- wurtzite InN in P63mc, +1% biaxial strain in the (11-20) plane, other dimensions held: PW91 (remark: without LO-TO splitting) maximum zone-center phonon frequency (no LO-TO splitting) 514 cm-1; vs expt.: InN (F-43m): highest zone-centre phonon = 457 cm⁻¹ (film, Raman scattering)
- orthorhombic Ba2ZrTiO6 in Amm2, No. 38, in the Pb2ZrTiO6 lattice: PBE lowest Γ-point phonon frequency excluding acoustic modes (imaginary reported as negative) 81.28 cm-1, orientationally averaged electronic relative permittivity ε_r,∞ 5.049, n_avg (long-wavelength limit, mean over directions) 2.247